SevenNet-l3i5 (machine-learned potential) run on tetragonal calcium disilicide (space group I4/mmm) finished: cell volume per atom = 22.2 Å^3/atom [experiment: CaSi2 (P-3m1): volume = 22.25 Å³/atom (diffraction)]
PET-OMAD-S (machine-learned potential) run on tetragonal CuRh (space group P4/mmm) finished: G_VRH = 71.74 GPa, E_VRH = 194.0 GPa, maximum zone-centre phonon frequency ω_max of the modelled cell = 260.3 cm⁻¹, mixing enthalpy (reference states: Rh and Cu, both in space group Fm-3m) = 140.6 meV atom⁻¹, Voigt-Reuss-Hill Poisson ratio ν_VRH = 0.352, polycrystalline longitudinal elastic wave velocity v_l = 5.343 km s⁻¹
PET-OMAD-S (machine-learned potential) run on C54 RuAl2 finished: bulk modulus B = 165 GPa
DFT (PBEsol) run on body-centered cubic potassium metal, external pressure of 2 GPa (remark: doubtful) finished: electron-phonon coupling strength λ = 0.041, conduction-electron mean free path at 300 K = 146.2 nm [experiment: K (Im-3m) at ambient pressure: electron–phonon coupling constant = 0.13 (empirical, from tunnelling, Tc and specific heat)]
AM05 run on trigonal GaBNP (space group P3m1), (0001)-plane biaxial strain: +1.2% finished: cell volume per atom = 11.9 Å^3/atom
DFT (PBE) run on hexagonal ScMgGe (space group P6_3/mmc) finished: density of states within about 0.2 eV of the Fermi energy = 0.471 states/eV per atom
PET-OMAD-S (machine-learned potential) run on cubic chromium metal (space group Im-3m), external pressure of 2 GPa finished: G_VRH = 95.47 GPa, E_VRH = 254.7 GPa, second-order elastic constant C11 = 442.1 GPa, second-order elastic constant C12 = 162.4 GPa, second-order elastic constant C44 = 73.62 GPa, Voigt-Reuss-Hill Poisson ratio ν_VRH = 0.334 [experiment: Cr (Im-3m) at ambient pressure: shear modulus = 115 GPa (handbook value), Young's modulus = 279 GPa (293 K), C12 = 66 GPa (single crystal), Poisson's ratio = 0.21 (293 K); Cr (bcc, Im-3m) at ambient pressure: C11 = 339.8 GPa (298 K), C44 = 99 GPa (298 K)]
DFT (PBEsol) run on rock-salt caesium fluoride (space group Fm-3m), external pressure of 2 GPa (remark: without LO-TO splitting) finished: highest optical phonon frequency at Γ = 143 cm⁻¹ [experiment: CsF (Fm-3m): highest zone-centre phonon = 127 cm⁻¹ (film, far-infrared transmission)]
DFT (PBEsol) run on trigonal Y3AgIr2 (space group P-3m1) finished: polycrystalline longitudinal elastic wave velocity v_l = 4.168 km s⁻¹, transverse elastic wave velocity in the polycrystal = 2.088 km s⁻¹, Debye temperature from elastic wave velocities = 255.6 K
CHGNet 0.3.0 (machine-learned potential) run on rhombohedral ordered Ga0.5In0.5N (space group R3m) finished: lowest zone-center optical phonon frequency (negative if imaginary) = 85.19 cm⁻¹
PET-OMAD-S (machine-learned potential) run on rhombohedral TiAl2B6 (space group R-3m) finished: E_form = -0.38 eV atom⁻¹
DFT (PBEsol) run on rock-salt PbSe (space group Fm-3m) finished: average lattice thermal conductivity at 300 K = 1.943 W/mK, direction-averaged lattice contribution to the thermal conductivity at 300 K with every element isotopically pure = 1.952 W/mK [experiment: thermal conductivity = 2 W/(m K) (300 K)]
DFT (PBEsol) run on cubic HfPd2Li (space group Fm-3m) finished: density ρ = 10.61 g/cm^3, average distance from each atom to its closest neighbor = 2.726 Å, lattice parameter a = 6.294 Å, mean distance between the lithium site and the 8 closest atoms = 2.726 Å
PET-OMAD-S (machine-learned potential) run on tetragonal ordered Cs0.5Li0.5F (space group P4/mmm) finished: cell volume per atom = 20.7 Å^3/atom [experiment: Cs0.5Li0.5F (C2/c): volume = 17.88 Å³/atom (diffraction)]
DFT (PBEsol) run on cubic Ca3NSb (space group Pm-3m), (111)-plane biaxial strain: -1% (remark: without LO-TO splitting) finished: highest optical phonon frequency at Γ = 329 cm⁻¹
PET-OMAD-S (machine-learned potential) run on NbAs (space group I41md), at 2.5 GPa finished: second-order elastic constant C44 = 78.69 GPa, Voigt-Reuss-Hill Poisson ratio ν_VRH = 0.297, polycrystalline longitudinal elastic wave velocity v_l = 5.732 km s⁻¹, transverse elastic wave velocity in the polycrystal = 3.081 km s⁻¹, Debye temperature from elastic wave velocities = 398.8 K [experiment: NbAs (Weyl semimetal phase, I41md) at ambient pressure: Debye temperature = 450 K (single crystal, calorimetric, thermal relaxation calorimetry)]
DFT-LDA run on tetragonal magnesium germanium nitride (space group I-42d) finished: second-order elastic constant C13 = 144.2 GPa, second-order elastic constant C33 = 188.6 GPa, second-order elastic constant C44 = 140.9 GPa, Voigt-Reuss-Hill Poisson ratio ν_VRH = 0.286, polycrystalline longitudinal elastic wave velocity v_l = 7.810 km s⁻¹, transverse elastic wave velocity in the polycrystal = 4.278 km s⁻¹
DFT (PBEsol) run on orthorhombic Li2AlZn (space group Pmma), 2:2 superlattice finished: density ρ = 3.015 g/cm^3, average distance from each atom to its closest neighbor = 2.626 Å, lattice parameter a = 4.353 Å, length of lattice vector b = 4.352 Å, unit cell dimension c = 6.178 Å, average distance between Al and its 8 nearest neighbours = 2.698 Å
DFT (r2SCAN) run on tetragonal TiTaRe2 (space group P4mm) finished: lowest zone-center optical phonon frequency (negative if imaginary) = 110.7 cm⁻¹, e-ph resistivity at 300 K (I ∥ ab) = 9.660 micro-ohm cm, phonon-limited electrical resistivity ρ_c at 300 K = 12.09 micro-ohm cm, electron-phonon coupling strength λ = 0.294, conduction-electron mean free path at 300 K = 11.58 nm
PET-OMAD-S+D3(BJ) (machine-learned potential) run on tetragonal GaAl2As2Sb (space group I-4m2) finished: cell volume per atom = 24.1 Å^3/atom
rev-vdW-DF2 run on hexagonal ZrMoNb2N4 (space group P-6m2) (remark: doubtful: it includes the strain energy of another functional's geometry) finished: E_form = -1.18 eV atom⁻¹
DFT (r2SCAN) run on beta-cobalt monoaluminide finished: density of states within about 0.2 eV of the Fermi energy = 0.358 states/eV per atom, avg. Fermi velocity v_F = 3.263 10⁵ m/s, direction-averaged Drude plasma frequency = 3.828 eV, mean ρ_0 × λ over crystal directions = 19.40 10⁻¹⁶ Ω m²
DFT (PBEsol) run on face-centered cubic platinum, external pressure of 6 GPa finished: lattice parameter a = 3.893 Å, density ρ = 21.97 g/cm^3, average distance from each atom to its closest neighbor = 2.752 Å, shortest bond length from Pt to its first coordination sphere = 2.752 Å, longest Pt bond length in the first coordination shell = 2.752 Å, change in cell volume = -1.959 % [experiment: Pt (Fm-3m) at ambient pressure: density = 21.45 g/cm³ (pure); Pt (cubic, Fm-3m) at ambient pressure: a = 3.923 Å (300 K)]
DFT (r2SCAN) run on rock-salt scandium monoantimonide, (110)-plane biaxial strain: +1% (remark: without LO-TO splitting) finished: highest optical phonon frequency at Γ = 209 cm⁻¹